First-principles data

Crystal & Space group & Case & experimental value & Theory & Remark & Result \\
\hline
In2GeSiO7 & Cm & -0.75% biaxial strain in the (001) plane & - & GGA-PBEsol & - & calculated E_gap 2.5 eV \\
HfNbTi2O8 & Pmmm & -2% biaxial strain in the (100) plane & - & GGA-PBE & - & max. atomic spin moment ms 0.157 Bohr magnetons; strain energy 10.54 meV atom⁻¹; mean in-plane stress (negative in compression) -7.124 GPa \\
ZrCr3B2 & P6/mmm & - & - & PET-OMat-S (machine-learned potential) & without LO-TO splitting & highest optical phonon frequency at Γ 722 cm⁻¹ \\
EuPdNiAs2 & P4/nmm & on the lattice of EuPdPtAs2 & - & GGA-PBE & - & mean nearest-neighbour (NN) spacing 2.686 Å; average Ni-site bond length (4 nearest neighbors) 2.500 Å \\
MnCu3N & P4/mmm & - & - & r²SCAN & not the ground state & mean density of states in a window of roughly ±0.2 eV centred on EF 0.279 states/eV per atom; spin polarization near the Fermi level -53.54 %; max. atomic spin moment ms 3.431 Bohr magnetons \\
zinc-blende ZnS & F-43m & -1% biaxial strain in the (001) plane & unstrained ZnS (F-43m): static permittivity 8.9 (300 K, oscillator fit to infrared reflectivity) & GGA-PBEsol & - & static dielectric constant ε0 9 \\
Si-II & - & +1% biaxial strain in the (001) plane & - & GGA-PBEsol & - & mean density of states in a window of roughly ±0.2 eV centred on EF 0.362 states/eV per atom; Fermi-surface average of vF 12.55 10⁵ m/s; strain energy 1.466 meV atom⁻¹; mean in-plane stress (negative in compression) 1.681 GPa \\
WB4 & Immm & - & WB4 (hexagonal hP10, P63/mmc): bulk modulus 262.5 GPa (single crystal, 295 K, single-crystal X-ray diffraction under pressure to 54 GPa) & GGA-PBEsol & - & bulk elastic modulus 302 GPa \\
wurtzite BN & - & +1% uniaxial strain along [1-100] & unstrained BN (hexagonal, P63/mmc): band gap 6.4 eV (approximate) & WC & - & calculated E_gap 5.0 eV \\
RbScRu2O6 & I-42m & - & - & SevenNet-l3i5 (machine-learned potential) & - & lowest q = 0 optical phonon frequency ν_opt (minus sign if imaginary) -173.9 cm⁻¹ \\
Ba4As3 & I-43d & -4.5% uniaxial strain along [001] & - & PET-OMat-S (machine-learned potential) & - & strain energy 12.53 meV atom⁻¹; uniaxial stress (tension positive) -2.550 GPa \\
CuHfN2 & P3m1 & - & - & PET-MAD-S 1.6 (machine-learned potential) & - & second-order elastic constant C44 32.51 GPa; Hill-averaged Poisson ratio 0.350; longitudinal acoustic velocity (polycrystalline average) 5.563 km/s; transverse elastic wave velocity in the polycrystal 2.669 km/s; Debye characteristic temperature from elastic data 395.7 K \\
Ti4Nb4Si5Ge3 & Pm & - & - & GGA-PBEsol & - & d_min(Ge–first shell) 2.535 Å; maximum distance from Ge to its first-shell neighbors 3.095 Å \\
NaCl-type ZnSe & - & - & ZnSe (F-43m): volume 22.55 Å³/atom (diffraction) & DFT-LDA & - & average volume per atom 18 A^3/atom \\
Pb2HfZrO6 & I4mm & -1% biaxial strain in the (110) plane & - & r²SCAN & - & strain energy 2.904 meV atom⁻¹; mean in-plane stress (negative in compression) -3.060 GPa \\
ZnGeN2 & R-3m & +1.5% biaxial strain in the (10-10) plane & - & GGA-PBEsol & doubtful & hole effective mass (harmonic mean over directions) 0.613 m_0 \\
Ni6MoSi6 & P6/mmm & +2.4% biaxial strain in the (0001) plane, other dimensions held & - & GGA-PBE & - & strain energy 17.05 meV atom⁻¹; mean in-plane stress (negative in compression) 9.019 GPa \\
YCl3 & P63/m & -2.4% uniaxial strain along [0001] & - & HSE06@PBE & - & calculated E_gap 5.3 eV \\
In4AlGaSe3S3 & Cm & -2% biaxial strain in the (001) plane & - & PBE+D3(BJ) & - & maximum distance from Se to its first-shell neighbors 2.701 Å; strain perpendicular to the (001) plane 4.516 % \\
ilmenite TiFeO3 & R-3 & - & volume 10.53 Å³/atom (diffraction) & PET-OMat-S (machine-learned potential) & - & average volume per atom 11 A^3/atom \\
HfTi2N3 & Immm & +1.2% uniaxial strain along [100] & - & GGA-PBE & - & maximum distance from Ti to its first-shell neighbors 2.221 Å; ⟨ε⊥⟩ -0.279 % \\
Ba2ZrTiO6 & P4mm & -3% biaxial strain in the (001) plane & - & GGA-PBEsol & - & average volume per atom 13 A^3/atom \\
FeGa3 & P42/mnm & - & formation enthalpy -99.2 kJ/mol (powder, 298 K, direct synthesis calorimetry) & DFT-LDA & doubtful: it includes the strain energy of another functional's geometry & heat of formation -0.3 eV atom⁻¹ \\
Ti3Cr3S & Cm & +0.8% biaxial strain in the (010) plane & - & DFT-LDA & - & mean density of states in a window of roughly ±0.2 eV centred on EF 0.775 states/eV per atom; strain energy 1.421 meV atom⁻¹; mean in-plane stress (negative in compression) 2.226 GPa \\
WTeSe & - & ultrathin sheet, on the lattice of WTeS & - & GGA-PBEsol & - & electron affinity χ 3.5 eV \\
ZrS2 & - & sheet, +4% uniaxial strain along a shortest lattice vector & - & GGA-PBE & - & E_vac − E_VBM 6.4 eV \\
RhPtAl2 & C2/m & - & - & PET-OMat-S (machine-learned potential) & without LO-TO splitting & highest optical phonon frequency at Γ 320 cm⁻¹ \\
Ca2Zr2Se3Te3 & Amm2 & on the lattice of Pb2Zr2Se3Te3 & - & rev-vdW-DF2 & - & mean density of states in a window of roughly ±0.2 eV centred on EF 0.236 states/eV per atom \\
PbNi3SnS2 & R-3m & - & - & RPBE & - & average volume per atom 18 A^3/atom \\
CdHgZn2S4 & Cm & - & - & PET-MAD-S 1.6 (machine-learned potential) & - & lowest q = 0 optical phonon frequency ν_opt (minus sign if imaginary) 27.82 cm⁻¹ \\
FeCoNi & P3m1 & +1.5% uniaxial strain along [0001] & - & SevenNet-l3i5 (machine-learned potential) & - & average volume per atom 11 A^3/atom \\
Al2TeS & Fmmm & at 2 GPa & - & PET-OMAD-S (machine-learned potential) & - & average volume per atom 22 A^3/atom \\